First-principles data

At the r²SCAN+SOC level, CuAuI$_{2}$ (space group Pm) shows a r²SCAN energy gap with spin-orbit interaction of 0.39 eV.

At the r²SCAN+SOC level, ordered Sn$_{0.5}$Ge$_{0.5}$Cl$_{2}$ (space group C2/m) shows a r²SCAN energy gap with spin-orbit interaction of 2.57 eV.

At the r²SCAN+SOC level, LuSc$_{2}$N$_{3}$ (space group P$\bar{3}$m1) shows a r²SCAN energy gap with spin-orbit interaction of 0.20 eV.

According to r²SCAN+SOC, Sr$_{5}$As$_{4}$ (space group Cmce) has a r²SCAN energy gap with spin-orbit interaction of 0.69 eV.

At the r²SCAN+SOC level, C$_{11}$H$_{14}$Cl$_{3}$NO$_{3}$ (space group P2$_{1}$) shows a r²SCAN energy gap with spin-orbit interaction of 4.42 eV.

According to r²SCAN+SOC, RbAgBiF$_{5}$ (space group C2/c) has a r²SCAN energy gap with spin-orbit interaction of 3.01 eV.

At the r²SCAN+SOC level, BiTaO$_{4}$ (bismuth orthotantalate) (space group P$\bar{1}$) shows a r²SCAN energy gap with spin-orbit interaction of 3.04 eV. In experiments on it, the band gap is 2.77 eV (powder, UV-visible diffuse reflectance).

According to r²SCAN+SOC, ZrTiIr$_{2}$As$_{2}$ (space group Pm) has a r²SCAN energy gap with spin-orbit interaction of 0.73 eV.

According to r²SCAN+SOC, Cs$_{2}$Th$_{2}$S$_{5}$ (space group Cmce) has a r²SCAN energy gap with spin-orbit interaction of 1.42 eV.

At the r²SCAN+SOC level, Ca$_{3}$N$_{2}$ (tricalcium dinitride) (space group C2/m) shows a r²SCAN energy gap with spin-orbit interaction of 1.92 eV. As measured, Ca3N2 (α, anti-bixbyite, Ia-3) has a band gap of 1.55 eV.

According to r²SCAN+SOC, C$_{10}$H$_{17}$N$_{3}$O$_{5}$S (space group P2$_{1}$) has a r²SCAN energy gap with spin-orbit interaction of 2.63 eV.

At the r²SCAN+SOC level, C2H2BF3IN (space group P21/c) shows a r²SCAN energy gap with spin-orbit interaction of 2.84 eV.

According to r²SCAN+SOC, Li$_{2}$O (dilithium oxide) (space group Fm$\bar{3}$m) has a r²SCAN energy gap with spin-orbit interaction of 5.76 eV. Experimentally, it has an optical gap of 6.6 eV (optical absorption).

At the r²SCAN+SOC level, Li$_{4}$SrN$_{2}$ (space group I4$_{1}$/amd) shows a r²SCAN energy gap with spin-orbit interaction of 1.33 eV.

According to r²SCAN+SOC, Na4Zr2Ge3O12 (space group R-3c) has a r²SCAN energy gap with spin-orbit interaction of 4.52 eV.

At the r²SCAN+SOC level, CsBe$_{2}$(BO$_{3}$)F$_{2}$ (cesium beryllium borate fluoride) (space group R32) shows a r²SCAN energy gap with spin-orbit interaction of 6.67 eV. Experiment gives it an optical gap of 8.23 eV (UV absorption edge).